First-principles data

According to MS2, cubic NbRu2Ti (space group Fm-3m) (remark: doubtful) has a mean density of states in a window of roughly ±0.2 eV centred on E_F of 0.808 states/eV per atom.

At the PBEsol level, trigonal TaNbC (space group P3m1) shows a Debye temperature from elastic constants of 456.8 K.

According to PBEsol, platinum (Pt) (+3% uniaxial strain parallel to [110]) has an average volume per atom of 15.1 A^3/atom. In the lab, unstrained Pt (Fm-3m) shows a volume of 15.09 Å³/atom (diffraction).

At the PBEsol+SOC level, ZrMoSi2 (space group R-3m) shows a calculated energy band gap of 0.00 eV.

According to PBE, tetragonal boron arsenate (BAsO4) (space group I-4) (lattice fixed to that of BPO4) has a calculated energy band gap of 4.62 eV.

At the PBE level, NiAs-type SnCu (-2% uniaxial strain parallel to [0001]) shows a mean density of states in a window of roughly ±0.2 eV centred on E_F of 0.321 states/eV per atom and a mean Fermi velocity ⟨v_F⟩ of 11.76 10⁵ m/s.

According to PBEsol, cubic nickel disilicide (NiSi2) (space group Fm-3m) (under 15 GPa pressure) has a resistivity ρ at 300 K of 11.3 μΩ·cm. Measurements on NiSi2 (Fm-3m) at ambient pressure find a resistivity of 50 μΩ cm.

According to PBEsol, 2H-silver (+1% equibiaxial strain in (0001)) has an average volume per atom of 16.9 A^3/atom. In the lab, unstrained Ag (P63/mmc) shows a volume of 17.81 Å³/atom (diffraction).

At the HSE06 level, rhombohedral silver indium sulfide (AgInS2) (space group R-3m) (lattice fixed to that of NaInS2) shows a calculated lowest direct bandgap of 0.951 eV. As measured, unstrained AgInS2 (chalcopyrite, I-42d) has a band gap of 1.9 eV (direct, at unspecified low temperature, electroreflectance).

According to PBE, rhombohedral KAsS2 (space group R-3m) (remark: doubtful) has a hole effective mass m_h* harmonically averaged over directions of 1.333 m0.

At the PBE+D3(BJ) level, H2CdO2 (space group P-3m1) (-1.6% biaxial strain in the (0001) plane) shows a bulk modulus of 51 GPa. Experimentally, unstrained H2CdO2 (P-3m1) has a bulk modulus of 37.6 GPa (powder, 300 K, X-ray diffraction in a diamond anvil cell).

At the PET-OMat-S (machine-learned potential) level, NiPtAl (space group I4mm) shows an average volume per atom of 13.2 A^3/atom.

According to PBEsol, antifluorite Be2B (space group Fm-3m) has a second-order elastic constant C44 of 133.1 GPa, a Poisson's ratio ν_H in the Hill approximation of 0.194, a longitudinal sound velocity v_l (polycrystalline) of 12.19 km/s, a polycrystalline transverse sound velocity of 7.507 km/s and a Debye temperature from elastic constants of 1240 K. Experimentally, Be2B (Fm-3m) has a longitudinal speed of sound of 12 km/s (ceramic, ultrasonic velocity) and a transverse speed of sound of 8 km/s (ceramic, contains BeO and BeB2 impurities, some porosity).

At the vdW-DF2 level, rhombohedral AsAlNSb (space group R3m) shows an average volume per atom of 23.7 A^3/atom.

At the PBEsol level, Mg2SiO4 (space group Fd-3m) (-1.6% biaxial strain in the (001) plane) (remark: without LO-TO splitting) shows a highest phonon wavenumber at q = 0 (without LO–TO splitting) of 831 cm^-1. In the lab, unstrained Mg2SiO4 (spinel, Fd-3m) shows a highest zone-centre phonon of 837 cm⁻¹ (powder, micro-Raman).

At the PBE level, rock-salt TlCl (space group Fm-3m) shows a bulk modulus of 18 GPa. As measured, TlCl (Pm-3m) has a bulk modulus of 24 GPa (adiabatic).

According to LDA, cubic LiPdGa2 (space group Fm-3m) (lattice fixed to that of LiPdAl2) (remark: without LO-TO splitting) has a highest phonon wavenumber at q = 0 (without LO–TO splitting) of 371 cm^-1.

At the r2SCAN level, rhombohedral Ta2Mo3 (space group R-3m) shows a bulk modulus of 247 GPa.

According to r2SCAN, galena (lead sulfide) (space group Fm-3m) (under 1.5 GPa pressure) has an a of 5.926 Å, a mass per unit volume of 7.635 g/cm3, a mean nearest-neighbour distance of 2.963 Å, a min. Pb–1NN distance of 2.963 Å, a longest Pb–neighbour distance in the first coordination sphere of 2.963 Å and a volume change of -2.413 %. Experiment gives PbS (Fm-3m) at ambient pressure a = 5.94 Å (295 K, synchrotron X-ray powder diffraction) and a density of 7.5 g/cm³ (300 K).

At the PET-OMAD-S (machine-learned potential) level, LaB6 (space group Pm-3m) shows a lowest zone-centre optic mode frequency (negative when imaginary) of -352.4 cm^-1.

At the PBEsol level, CaZn2Sb2 (space group P-3m1) (-1.5% biaxial strain in the (0001) plane, other dimensions held) shows a mean density of states in a window of roughly ±0.2 eV centred on E_F of 0.037 states/eV per atom, an E(ε) − E(0) of 4.566 meV per atom and a mean in-plane normal stress in the tension-positive convention of -2.056 GPa.

At the PBE level, trigonal GaAlBP3 (space group P3m1) shows an average volume per atom of 18.0 A^3/atom.

According to PBE, rhombohedral TiSiC2 (space group R3m) has an enthalpy of formation of -0.11 eV per atom.

At the PBEsol level, CdSb2O6 (space group P-31m) (on the lattice of PbSb2O6) (remark: doubtful) shows a calculated energy band gap of 1.10 eV. In the lab, unstrained CdSb2O6 (P-31m) shows a band gap of 3.48 eV (powder, diffuse reflectance).

According to LDA, cubic perovskite cesium cadmium fluoride (space group Pm-3m) (-1% equibiaxial strain in (001)) (remark: doubtful) has a hole effective mass m_h* harmonically averaged over directions of 0.994 m0.

According to PET-OMAD-S (machine-learned potential), tetragonal GaAl3Sb4 (space group P-4m2) has a bulk modulus of 47 GPa.

According to PBEsol, cadmium telluride (CdTe) (under 4 GPa pressure) has an a of 6.322 Å, a mass per unit volume of 6.309 g/cm3, a mean nearest-neighbour distance of 2.737 Å, a min. Cd–1NN distance of 2.737 Å, a longest Cd–neighbour distance in the first coordination sphere of 2.737 Å and a volume change of -7.671 %. Experiment gives CdTe (F-43m) at ambient pressure a = 6.481 Å. Experiment gives CdTe (zincblende, F-43m) at ambient pressure a density of 5.87 g/cm³.

According to PBE, L12 YIn3 has a mean Fermi velocity ⟨v_F⟩ of 6.579 10⁵ m/s.

According to PBEsol, zinc oxide (ZnO) (under 8 GPa pressure) has a second-order elastic constant C33 of 241.1 GPa, a second-order elastic constant C44 of 29.15 GPa, a Poisson's ratio ν_H in the Hill approximation of 0.416, a longitudinal sound velocity v_l (polycrystalline) of 6.114 km/s, a polycrystalline transverse sound velocity of 2.316 km/s and a Debye temperature from elastic constants of 349.4 K. As measured, ZnO (P63mc) at ambient pressure has a C33 of 211 GPa, a Poisson's ratio of 0.34, a longitudinal speed of sound of 5.96 km/s (Voigt-Reuss-Hill average of measured elastic constants), a transverse speed of sound of 2945 m/s (single crystal, thickness shear mode) and a Debye temperature of 414 K (calorimetric, T→0 limit from published cryogenic heat capacities). As measured, ZnO (wurtzite, P63mc) at ambient pressure has a C44 of 44.3 GPa.

At the SevenNet-l3i5 (machine-learned potential) level, trigonal HfNbCN (space group P3m1) shows a bulk modulus of 295 GPa.

At the PET-OMat-S (machine-learned potential) level, hexagonal lanthanum scandate (LaScO3) (space group P-6m2) shows an average volume per atom of 18.9 A^3/atom. Experiment gives LaScO3 (Pnma) a volume of 13.31 Å³/atom (diffraction).

According to PET-OMAD-S (machine-learned potential), cubic Ti4CN3 (space group Pm-3m) has a G_Hill of 182.0 GPa, an isotropic Young's modulus in the Voigt–Reuss–Hill (VRH) scheme of 448.9 GPa, a Γ-point frequency of the computational cell's topmost phonon branch of 638.8 cm^-1, a ΔE_mix vs. Fm-3m TiC and Fm-3m TiN of -32.01 meV per atom, a Poisson's ratio ν_H in the Hill approximation of 0.233 and a longitudinal sound velocity v_l (polycrystalline) of 9.827 km/s.